First-principles data

compound & space group & case & theory & remark & result & expt. \\
\hline
trigonal CaTiN₂O₈ & No. 147 & - & AK13 & - & mean electronic relative permittivity 4.250; long-wavelength refractive index (mean over directions) 2.062; birefringence (extraordinary less ordinary index) -0.092 & - \\
orthorhombic Ti₄Ge₃O & No. 65 & - & MGGAC & - & density of states within about 0.2 eV of the Fermi level 0.639 states/eV per atom & - \\
rhombohedral CaSn₄Se₅ & No. 166 & shear strain of +3.6% between the [0001] and [112̄0] directions & HSEsol & - & theoretical band gap 0.18 eV & - \\
cubic TiTe₂ & No. 205 & - & DFT (r2SCAN) & doubtful: it includes the strain energy of another functional's geometry & formation energy -0.60 eV/atom & TiTe2 (P-3m1): formation enthalpy -50.9 kcal/mol \\
rhombohedral Pt & No. 166 & - & rev-vdW-DF2 & - & volume 15.6 Å³/atom & Pt (Fm-3m): volume 15.08 Å³/atom (diffraction) \\
C18H16N2O4 & P-1 & - & HSE06+D3(BJ) & - & theoretical band gap 3.44 eV & - \\
triclinic C₁₆H₄Cl₄N₄ & No. 2 & P = 1 GPa & HSE06+D3 & - & theoretical smallest direct gap 2.349 eV & - \\
orthorhombic Ni₅In₃ & No. 65 & - & DFT (PBEsol) & - & formation energy -0.09 eV/atom & - \\
RuAgCo & Pmm2 & - & TPSS & - & formation energy 0.42 eV/atom & - \\
tetragonal K₃FeO₄ & No. 139 & - & DFT (PBEsol) & doubtful & hole mass (harmonic mean over directions) 1.700 m_e & - \\
triclinic C₁₆H₁₁ClO & No. 1 & +1% biaxial strain parallel to (001) & HSE06+D3(BJ) & - & theoretical smallest direct gap 3.068 eV; hole mass (harmonic mean over directions) 2.742 m_e & - \\
rhombohedral PbMgSSe & No. 160 & - & hybrid DFT (HSE06) & - & theoretical band gap 0.63 eV & - \\
tetragonal NbTe₄ & No. 124 & -1.5% biaxial strain parallel to (100) & DFT (r2SCAN) & - & volume 29.5 Å³/atom & unstrained NbTe4 (P4/mcc): volume 27.67 Å³/atom (diffraction) \\
spinel Ni₂GeO₄ & - & +3% [110] uniaxial strain & SCAN & - & magnetic moment 0.57 μB/atom & - \\
PbSbAsO6 & P312 & - & DFT (r2SCAN) & - & volume 13.7 Å³/atom & - \\
trigonal Nb₂Ta₄Mo₃ & No. 164 & at the lattice parameters of Nb₂W₄Mo₃ & AM05 & - & density of states within about 0.2 eV of the Fermi level 0.844 states/eV per atom & - \\
monoclinic Bi₄Sb₂Te₉ & No. 8 & - & r2SCAN+D3(BJ) & - & volume 34.2 Å³/atom & - \\
CaAgPb2 & P4/nmm & - & vdW-DF-cx & - & volume 25.8 Å³/atom & - \\
tetragonal Rb₂Cd₂SbBi & No. 99 & - & DFT (PBEsol) & - & shear modulus (Hill average) 11.05 GPa; Young's modulus (Hill average) 28.21 GPa; elastic constant C11 44.53 GPa; elastic constant C12 11.32 GPa; elastic constant C13 12.94 GPa; elastic constant C33 28.78 GPa & - \\
Pb2Zn2Se3Te & P3m1 & - & hybrid DFT (HSE06) & - & theoretical band gap 0.99 eV & - \\
ZnZr4In5 & P4/mmm & - & OFR2 & - & density of states within about 0.2 eV of the Fermi level 0.587 states/eV per atom & - \\
monoclinic As₂Se₃ & No. 12 & -2% [010] uniaxial strain & HSE06+D3 & - & theoretical smallest direct gap 1.206 eV; energy relative to the unstrained cell 2.902 meV/atom; uniaxial stress, positive in tension -1.961 GPa & unstrained As2Se3 (phase not stated): smallest direct gap 2.2 eV (single crystal, optical absorption and photoconduction) \\
Na3ScF6 & Fm-3m & - & rSCAN & - & volume 14.2 Å³/atom & Na3ScF6 (P21/c): volume 13.20 Å³/atom (diffraction) \\
ScPt5P & P4/mmm & - & DFT (r2SCAN) & - & lattice constant a 3.964 Å; lattice constant c 6.922 Å; density 16.05 g/cm³; mean distance to the nearest neighbour 2.550 Å & - \\
orthorhombic Mn₃NP & No. 63 & ISPIN = 1 & OFR2 & - & theoretical band gap 0.00 eV & - \\
TiIn3C3 & P63/mmc & - & PBEsol+DMFT & - & theoretical band gap 0.00 eV & - \\
CoRu8 & I4/mmm & - & MACE-MPA-0 (machine-learned potential) & - & elastic constant C44 246.7 GPa; Poisson's ratio (Hill average) 0.234; longitudinal speed of sound in a polycrystal 6.924 km/s; transverse speed of sound in a polycrystal 4.079 km/s; elastic Debye temperature 562.4 K & - \\
In4NPAs2 & P3m1 & at 4 GPa & DFT (r2SCAN) & - & density of states within about 0.2 eV of the Fermi level 0.075 states/eV per atom & - \\
Al7P2AsSb4 & R3m & - & DFT (r2SCAN) & - & density 3.733 g/cm³; mean distance to the nearest neighbour 2.499 Å; lattice constant a 4.176 Å; lattice constant c 71.84 Å; mean distance from the Al site to its 4 nearest neighbours 2.563 Å & - \\
beta-As₂Te₃ & - & +1.5% biaxial strain parallel to (0001) & HSE06+D3 & - & theoretical band gap 0.30 eV & unstrained As2Te3 (amorphous): optical gap 0.83 eV (298 K, Tauc gap) \\
Ba4HfSn2RuO12 & R-3m & - & DFT (r2SCAN) & - & lattice constant a 5.905 Å; lattice constant c 29.55 Å; density 7.025 g/cm³; mean distance to the nearest neighbour 2.189 Å & - \\
tetragonal SiSn & No. 91 & - & hybrid DFT (HSE06) & - & theoretical band gap 0.52 eV & - \\